When Te2Se (P63mc) is calculated with rev-vdW-DF2, the cell volume per atom is 30.0 Å^3/atom.
We ran r2SCAN on monoclinic Zr3NbC (#12) and found that its cell volume per atom is 18.6 Å^3/atom.
When orthorhombic Ag2ZnIn2S5 (#20) is calculated with r2SCAN, the cell volume per atom is 23.5 Å^3/atom.
When rhombohedral Sn4GeTe4Se (#160) is calculated with r2SCANh, the cell volume per atom is 31.0 Å^3/atom.
We ran r2SCAN on orthorhombic Sc2NiAs (#38) and found that its cell volume per atom is 17.6 Å^3/atom.
We ran r2SCAN on YPd2Ga (Pnma) and found that its cell volume per atom is 18.2 Å^3/atom.
We ran r2SCAN+rVV10 on rhombohedral Bi6WO12 (#148) and found that its cell volume per atom is 15.2 Å^3/atom.
We ran r2SCAN on hexagonal Sc2InS (#194) and found that its cell volume per atom is 20.9 Å^3/atom.
We ran r2SCAN on trigonal BaPbTeO6 (#149) and found that its cell volume per atom is 16.7 Å^3/atom.
We ran r2SCAN on NiRhGe4 (P4/mmm) and found that its cell volume per atom is 16.1 Å^3/atom.
We ran HSE06 on tetragonal Nd2O2Te (neodymium oxytelluride) (#139) and found that its cell volume per atom is 21.2 Å^3/atom. Measurements on it find a volume of 20.75 Å³/atom (diffraction).
We ran HSE06+D3 on tetragonal Ga2PbTe (#122) and found that its cell volume per atom is 30.0 Å^3/atom.
We ran r2SCAN on Sc3Ge7 (Cmmm) and found that its cell volume per atom is 18.1 Å^3/atom.
We ran r2SCAN+rVV10 on rhombohedral Mg4CdS5 (#160) and found that its cell volume per atom is 23.0 Å^3/atom.
When Hf5ZnSb3 (P63/mcm) is calculated with r2SCAN, the cell volume per atom is 20.2 Å^3/atom.
When Sr5Bi3O (Pnma) is calculated with r2SCAN+rVV10, the cell volume per atom is 34.1 Å^3/atom.
We ran r2SCAN+rVV10 on V2O5 (Pnma) and found that its cell volume per atom is 12.4 Å^3/atom. In the lab, V2O5 (Pmmn) shows a volume of 12.91 Å³/atom (diffraction).
When L12 MnPt3 is calculated with r2SCAN, the cell volume per atom is 14.9 Å^3/atom. Experimentally, it has a volume of 14.80 Å³/atom (diffraction).
When trigonal ScRu3Al2 (#164) is calculated with PBEsol, the cell volume per atom is 14.1 Å^3/atom.
We ran HSE06 on trigonal SrSn4O9 (#150) and found that its cell volume per atom is 15.6 Å^3/atom.
When monoclinic Ba3Ge2N2 (#11) is calculated with r2SCAN, the cell volume per atom is 26.0 Å^3/atom. In experiments on it, the volume is 25.83 Å³/atom (diffraction).
When orthorhombic Rh13Pt3 (#38) is calculated with r2SCAN, the cell volume per atom is 14.0 Å^3/atom.
We ran r2SCAN on orthorhombic Sr3Cu2Si3 (#63) and found that its cell volume per atom is 23.8 Å^3/atom.
When wurtzite lanthanum nitride is calculated with r2SCAN, the cell volume per atom is 21.9 Å^3/atom. Experimentally, LaN (Fm-3m) has a volume of 18.62 Å³/atom (diffraction).